crystal; symmetry; system; functional; remark; conduction band minimum below the vacuum level [eV]; expt.
cubic Na3Bi; -; (110) facet, 5.4 Å thick film; HSE; -; 2.76; -
clinopyroxene MgGeO3; C2/c; (001) facet, 10.2 Å thick film; HSE; -; 3.34; -
hexagonal Ca2SbBr; P-6m2; (11-20) facet, 10.6 Å thick film; PBE+D3(BJ); -; 3.20; -
Cd2Hg3SeTe4; Imm2; (100) surface, 4.6 Å film; GGA-PBEsol; -; 3.73; -
trigonal MoSSe; P3m1; two-dimensional crystal, layer count 1; r2SCAN+D3(BJ); doubtful; 3.81; -
cubic Ag2O; -; (111) facet, 8.2 Å thick film; PBE+D3(BJ); -; 4.56; -
rhombohedral CdCl2; R-3m; two-dimensional crystal, layer count 1; PBEsol+D3; -; 3.50; -
wurtzite GaSb; P63mc; (11-20) facet, 4.3 Å thick film; PBE+D3(BJ); -; 3.54; GaSb (zinc blende, F-43m): electron affinity = 4.06 eV
rhombohedral SnGe; R-3m; (11-20) facet, H-capped slab of thickness 6.4 Å; LDA; -; 3.99; -
tetragonal Cd2ZnTe3; I-4m2; (100) facet, 4.6 Å thick film; PBE+D3; -; 3.16; -
rhombohedral WSTe; R3m; two-dimensional crystal, layer count 1; r2SCAN+rVV10; doubtful; 4.52; -
B6C3SeS2; -; tellurium substituting for sulfur in a sheet, 1 out of 6; PBE+D3(BJ); doubtful; 3.66; -
InGaSTe; Pmn21; (100) surface, 6.1 Å film; GGA-PBEsol; -; 4.81; -
orthorhombic TiSiO4; Cmmm; (100) facet, 9.4 Å thick film; r²SCAN; -; 6.88; -
monoclinic Al3InP2Sb2; Cm; (010) facet, 6.3 Å thick film; GGA-PBE; -; 4.82; -
hexagonal ZnTe; P63mc; (10-10) facet, 11.1 Å thick film; GGA-PBEsol; -; 3.47; ZnTe (cubic, F-43m): electron affinity = 3.5 eV
tetragonal TiSnO4; I-4m2; (100) facet, 3.8 Å thick film; r²SCAN; -; 4.50; -
Pt4S4TeSe3; -; sheet; HSE03; doubtful; 4.82; -
BaCl2; -; (10-10)-oriented film, ≈14 Å thick, Cl → Br substitution at the outermost Cl sites; GGA-PBEsol; -; 2.55; -
rhombohedral MoSeTe; R3m; two-dimensional crystal, layer count 1; rVV10; doubtful; 4.28; -
trigonal GaAlAsSb; P3m1; (11-20) facet, 4.2 Å thick film; GGA-PBE; -; 3.76; -
sinoite (Si2N2O); -; (010) facet, 8.3 Å thick film; GGA-PBE; -; 3.50; -
orthorhombic Pb5S3Se2; Immm; (010) facet, 9.2 Å thick film; GGA-PBE; -; 3.63; -
scheelite-type ZrGeO4; -; (001) facet, 8.0 Å thick film; HSE06@PBE; -; 3.32; -
HfZrS2Te2; -; two-dimensional crystal; PBEsol0; -; 4.74; -
alpha-alane (AlH3); -; (11-20) facet, 11.2 Å thick film; AM05; -; 4.87; -
3C-GaP; -; (110) facet, 15.4 Å thick film; HSE06@PBE; -; 4.00; electron affinity = 3.74 eV ((110) face, photoemission ionisation energy less the band gap)
rhombohedral Al2TeSe; R3m; two-dimensional crystal, 2-layer; r2SCAN+D3(BJ); doubtful; 3.91; -
polar orthorhombic ZrO2; -; (100) facet, 13.3 Å thick film; GGA-PBE; -; 3.55; ZrO2 (phase not stated): electron affinity = 2.07 eV
orthorhombic Pb2ZrTiO6; Amm2; (010) facet, 4.0 Å thick film; GGA-PBE; -; 3.44; -
trigonal AuInTe2; P3m1; (11-20) facet, 9.3 Å thick film; LDA; -; 4.29; -
tetragonal HfZrS4; I-4m2; (100) facet, 5.1 Å thick film; HSE06@PBE; -; 4.48; -